CsTl₂InCl₆ (R3), using the CsK₂InCl₆ cell parameters by B3PW91 -> calculated minimum direct band gap 5.024 eV
cubic SrTiO₃ (Pm-3m), applied [110]–[001] shear of +1.12% by RS-DDH -> calculated minimum direct band gap 3.803 eV; vs measured: unstrained SrTiO3 (cubic perovskite, Pm-3m): smallest direct gap = 3.77 eV (single crystal, 300 K, spectroscopic ellipsometry)